Cs4 O3 Zn1 (Aea2, no. 41) | hybrid DFT (HSE06) | calculated least direct gap: 2.79 eV
hafnium nitride chloride (HfNCl) (R-3m, no. 166) | hybrid DFT (HSE06) | calculated least direct gap: 3.64 eV [measured: smallest direct gap 4.0 eV (powder, optical spectroscopy)]
Na2 Se6 Ta3 (P-62m, no. 189) | DFT (PBE) | volume: 22.5 Å³ per atom
Li2 S4 Zn3 (P-4m2, no. 115) | DFT (r2SCAN) | volume: 18.1 Å³ per atom
Si: silicon with 1 As and 1 B added, and 3 Si removed, structure 59b9f2 | PBEsol | energy from the start: -0.43 eV
N4 Nb1 Sc1 Zn2 (Pm, no. 6) | DFT (r2SCAN) | net moment: 0.00 μB per atom
Zr2Pt2GaSb (I-42d) | DFT (r2SCAN) | density: 10.20 g/cm³ | energy above competing phases: -91 meV/atom | cohesive energy: 5.83 eV/atom
annealed Al-doped Si (Al content 10^19.9 cm⁻³, growth temperature 960 °C, hydrogen pressure during growth 10^−3.5 bar, annealing temperature 400 °C) | r2SCAN (remark: in holes, at the solubility limit) | log10 of the doping limit per cm³: 19.46
zinc disulfide (ZnS2) (Pa-3, no. 205) | DD-RSH-CAM with spin-orbit coupling | calculated excess of the least direct gap over the band gap by DD-RSH-CAM: 0.37 eV
Ba1 S2 Sn1 (P2_1/m, no. 11) | vdW-DF-cx | density: 4.69 g/cm³ [measured: Ba1 S2 Sn1 (monoclinic, P21/c): density 4.6298 g/cm³ (X-ray density)]
ZrO2: monoclinic ZrO2 with 1 N, 1 Ti and 1 H added, and 1 Zr removed, in charge state −2, structure 86ade6 | PBEsol | energy from the start: -2.29 eV
Ga1 Ge1 H1 Sr1 (P3m1, no. 156) | hybrid DFT (HSE06) | calculated band gap: 1.04 eV
Cd1 O6 Sb2 (P2_12_12, no. 18) | r2SCAN+rVV10 | net moment: 0.00 μB per atom
Au2 Sr1 Th3 (P4/mmm, no. 123) | DFT (r2SCAN) | net moment: 0.00 μB per atom
Ir3 Se2 Te4 (P-1, no. 2) | DFT (r2SCAN) | density: 9.60 g/cm³ | cohesive energy: 4.28 eV/atom | states at Fermi level: 0.21 per eV per atom
Ge-doped BPO4 (ATS topology) with a charge-balancing proton | The DFT code (rVV10) | binding of NH3: 148 kJ/mol | binding of H2O: 78.4 kJ/mol | binding of PH3: 68.5 kJ/mol | largest sphere that passes: 5.2 Å
Ag2SiSe3 (C2/m) | hybrid DFT (HSE06) | calculated band gap: 1.66 eV
Cu1 P1 S4 Ti3 (P2/m, no. 10) | DFT (r2SCAN) | density: 4.06 g/cm³ | energy above competing phases: 73 meV/atom | cohesive energy: 4.96 eV/atom | states at Fermi level: 0.42 per eV per atom
Ac2RuAl (Pmmn) | r2SCAN+rVV10 | calculated band gap: 0.00 eV
S4 Tl2 Zn3 (P-4m2, no. 115) | a fit to the RPA's screening (on r2SCAN's bands) | inverse range of the screening: 1.24 Å⁻¹
Al1 Cl6 K2 Li1 (P-3m1, no. 164) | evGW0 from r2SCAN | least direct gap by evGW0: 8.26 eV
Cl4 Rb3 Tl1 (Im-3m, no. 229) | r2SCAN+rVV10 | energy of formation: -2.01 eV per atom
cesium hydride (CsH) (Pm-3m, no. 221) | r2SCAN+rVV10 | volume: 26.6 Å³ per atom [measured: CsH (Fm-3m): volume 32.40 Å³/atom (diffraction)]
Ga3InAs3Sb on Ge at +1% strain, cation first | LDA (remark: positive if it keeps its carrier in the second material) | valence band offset: 0.330 eV